First-principles data

PBE run on ScYO3 (P3m1, No. 156) finished: mean atomic volume = 12.6 Å3/atom
vdW-DF run on TiTaO4 (Pmn21, No. 31) finished: mean atomic volume = 11.8 Å3/atom
PBE+U run on Na2Cr3BiO8 (R-3m, No. 166) finished: mean atomic volume = 12.7 Å3/atom
PET-OMAD-S (machine-learned potential) run on Cd3Al (P4/mmm) finished: mean atomic volume = 20.0 Å3/atom
SevenNet-l3i5 (machine-learned potential) run on bcc In, [111] axis strained uniaxially by +2% finished: mean atomic volume = 27.8 Å3/atom; vs experiment: unstrained In (I4/mmm): volume = 26.02 Å³/atom (diffraction)
SevenNet-l3i5 (machine-learned potential) run on ZnAg2Ge (Fm-3m, No. 225) finished: mean atomic volume = 17.8 Å3/atom
PET-OMAD-S (machine-learned potential) run on HfTi2Mo3N6 (P3m1, No. 156) finished: mean atomic volume = 10.0 Å3/atom
PBE+D3 run on Cd5Zn3S7Se (R3m, No. 160) finished: mean atomic volume = 23.6 Å3/atom
MACE-MPA-0 (machine-learned potential) run on MnMg2S3 (I-4m2, No. 119) finished: mean atomic volume = 22.8 Å3/atom
vdW-DF run on GaAl2P2N (Imm2, No. 44) finished: mean atomic volume = 17.9 Å3/atom
PBEsol run on ordered W0.75Mo0.25 (R-3m, No. 166) finished: mean atomic volume = 15.6 Å3/atom
rev-vdW-DF2 run on AlB2Sb3 (Fmm2) finished: mean atomic volume = 25.1 Å3/atom
PET-OMat-S+D3(BJ) (machine-learned potential) run on Sb2S3 (C2/m) finished: mean atomic volume = 23.9 Å3/atom; vs experiment: Sb2S3 (Pnma): volume = 24.36 Å³/atom (diffraction)
rev-vdW-DF2 run on BaTaO3 (Pm-3m, No. 221), (111) biaxial strain, ε = -1% finished: mean atomic volume = 13.6 Å3/atom
GFN1-xTB (tight binding) run on WNbS2Se2 (P3m1, No. 156) finished: mean atomic volume = 17.6 Å3/atom
PBEsol run on C40 CrSi2 finished: mean atomic volume = 11.6 Å3/atom; vs experiment: volume = 12.02 Å³/atom (diffraction)
Stillinger-Weber (force field) run on Cd5Zn3S4Se4 (Cm, No. 8) finished: mean atomic volume = 24.2 Å3/atom
MACE-MPA-0 (machine-learned potential) run on Pb3ZrTi2O9 (Pmm2, No. 25) (remark: doubtful: it relaxed to a cell whose proportions differ from the given one's by over 8%) finished: mean atomic volume = 14.8 Å3/atom
PBEsol run on Pt2ZnSn (F-43m, No. 216), external pressure of 12 GPa finished: mean atomic volume = 15.3 Å3/atom
PBE run on Sr4As2O (I4/mmm, No. 139) finished: mean atomic volume = 28.0 Å3/atom
revPBE run on InAs (Pa-3, No. 205) finished: mean atomic volume = 28.1 Å3/atom; vs experiment: InAs (F-43m): volume = 27.79 Å³/atom (diffraction)
EAM (force field) run on Fe6PtNi (P4/mmm, No. 123), (001) biaxial strain, ε = +2% (remark: doubtful: it relaxed to a cell whose proportions differ from the given one's by over 8%) finished: mean atomic volume = 11.7 Å3/atom
PBE+D3(BJ) run on InVTe4 (P-6m2, No. 187), ferromagnetic (10-10) sheets with alternating magnetization finished: mean atomic volume = 26.5 Å3/atom
MACE-MPA-0 (machine-learned potential) run on CdZnIn4O8 (F-43m), +1.5% uniaxial strain along [001] finished: mean atomic volume = 13.9 Å3/atom
PET-OMat-S (machine-learned potential) run on CdNiTe2 (Cm) finished: mean atomic volume = 28.8 Å3/atom
MACE-MPA-0 (machine-learned potential) run on RuNiSi2 (P21), -2% uniaxial strain along [001] finished: mean atomic volume = 12.1 Å3/atom
MACE-MPA-0 (machine-learned potential) run on Ga5AlN3Sb3 (Pm, No. 6) finished: mean atomic volume = 22.7 Å3/atom
MACE-MPA-0 (machine-learned potential) run on InGaScAlO6 (Cm, No. 8), (001) biaxial strain, ε = +1.2% finished: mean atomic volume = 12.4 Å3/atom
optB88-vdW run on TaWSe4 (C2/m, No. 12), (100) biaxial strain, ε = -1.5% finished: mean atomic volume = 21.6 Å3/atom
SevenNet-l3i5 (machine-learned potential) run on Hf5CN4 (R-3m, No. 166), [0001] axis strained uniaxially by -2% finished: mean atomic volume = 11.8 Å3/atom
PET-OMat-S+D3(BJ) (machine-learned potential) run on B3Ta3N8 (Pm, No. 6) finished: mean atomic volume = 11.1 Å3/atom
PBEsol run on Li7SbO6 (R3, No. 146) finished: mean atomic volume = 9.2 Å3/atom; vs experiment: volume = 9.05 Å³/atom (diffraction)